DFT results

Calculations on silicon carbide (space group Imm2, #44) with MACE-MPA-0 (machine-learned potential) yield a bulk modulus B of 173 GPa. Experiment gives SiC (β (cubic), F-43m) a bulk modulus of 224 GPa. Calculations on AgTi₂ (space group I4/mmm, #139) with DFT (PBEsol) yield a formation energy per atom of -0.09 eV/atom. In experiments on AgTi2 (I4/mmm), the formation enthalpy is -6.901 kJ/mol (powder, direct synthesis calorimetry). Calculations on nickel trialuminide (space group R3̄m, #166) (+0.75% biaxial strain in the (0001) plane) with DFT (PBEsol) yield a calculated energy gap of 0.00 eV. When unstrained NiAl3 (Pnma) is measured, the band gap is 0 eV (metallic, no gap). Calculations on Zr₂SeTe₃ (space group P3m1, #156) (+4.5% shear strain between [11-20] and [0001]) with PBE+D3(BJ) yield a density of electronic states g(E) within roughly 0.2 eV on either side of the Fermi level of 0.305 states/eV per atom, a strain-induced change in total energy of 3.654 meV atom⁻¹ and a τ of 0.924 GPa. With DFT (PBEsol), we obtain for ZrHfN (space group Cmmm, #65) (-2% uniaxial strain along [010]) (remark: without LO-TO splitting) an ω_max(Γ) of 587 cm^-1. With non-SCC DFTB+LJ (tight binding), we obtain for hexagonal boron nitride (-0.75% biaxial strain in the (0001) plane) an electron effective mass m* of 0.56 m₀. Calculations on TiHf₂O₆ (space group Immm, #71) with DFT (PBEsol) (remark: without LO-TO splitting) yield an ω_max(Γ) of 674 cm^-1. With DFT (PBE), we obtain for MoW₃Ta₂N₆ (space group Amm2, #38) a maximum first-shell bond length around nitrogen of 2.239 angstrom. Calculations on SnMn₂W (space group Fm3̄m, #225) with DFT-LDA (remark: doubtful) yield a density of electronic states g(E) within roughly 0.2 eV on either side of the Fermi level of 0.348 states/eV per atom. Calculations on AlInN₂ (space group P3m1, #156) with DFT (PBEsol) yield an electron effective mass m* of 0.14 m₀. Calculations on LaRbF₄ (space group R3̄m, #166) (+0.8% biaxial strain in the (0001) plane) with DFT-LDA (remark: doubtful) yield a harmonic mean of the directional hole effective masses of 3.778 m₀. With DFT-LDA, we obtain for In5GaN6 (space group Cm) (+0.8% uniaxial strain along [001]) a volume per atom of 14.3 Å^3/atom. Calculations on ZnMnSe₂ (space group P3̄m1, #164) with HSE06 hybrid DFT yield a magnetic moment per atom of 1.25 μB per atom. Calculations on ZrSnTe4 (space group Cmmm) with r2SCAN meta-GGA yield a density of electronic states g(E) within roughly 0.2 eV on either side of the Fermi level of 0.439 states/eV per atom. With MACE-MPA-0 (machine-learned potential), we obtain for AlInMgO₄ (space group R3m, #160) a formation energy per atom of -2.55 eV/atom. With DFT (PBE), we obtain for Bi₄Nb₃Ta (space group Pmm2, #25) (+2% uniaxial strain along [001]) a maximum first-shell bond length around bismuth of 2.900 angstrom and a strain averaged over the two transverse directions of -0.603 %. With rev-vdW-DF2, we obtain for Ge₄SSe₃ (space group Pm, #6) (+3.6% biaxial strain in the (001) plane) a harmonic mean of the directional hole effective masses of 0.694 m₀, a strain-induced change in total energy of 15.08 meV atom⁻¹ and an average of the two in-plane principal stresses (tension taken as positive) of 2.729 GPa. Calculations on GaBNP (space group P-6m2) (-1% biaxial strain in the (0001) plane) with DFT-LDA yield an electron effective mass m* of 0.19 m₀. With PET-MAD-S 1.6 (machine-learned potential), we obtain for InKNa₂F₆ (space group Fm3̄m, #225) a volume per atom of 18.2 Å^3/atom. With PBE+D3(BJ), we obtain for TiWS₃Te (space group P3m1, #156) a magnetic moment per atom of 0.02 μB per atom. Calculations on GaAlN2 (space group Cm) (-1% biaxial strain in the (100) plane) with PBE0@PBE yield a calculated direct gap E_g,dir of 5.060 eV. With DFT (PBEsol), we obtain for Pt₂MoSi₃ (space group Pmc2₁, #26) (+2% biaxial strain in the (001) plane, other dimensions held) a density of electronic states g(E) within roughly 0.4 eV on either side of the Fermi level of 0.220 states/eV per atom, a strain-induced change in total energy of 17.49 meV atom⁻¹ and an average of the two in-plane principal stresses (tension taken as positive) of 9.133 GPa. With DFT-LDA, we obtain for Sn₂CdTlBa₄ (space group R3̄m, #166) (on the lattice of Ba4HgCdSn2) a density of electronic states g(E) within roughly 0.2 eV on either side of the Fermi level of 0.729 states/eV per atom. With PET-OMAD-S (machine-learned potential), we obtain for Ru₄RbO₈ (space group I4/m, #87) (+3.6% biaxial strain in the (001) plane) a volume per atom of 12.5 Å^3/atom.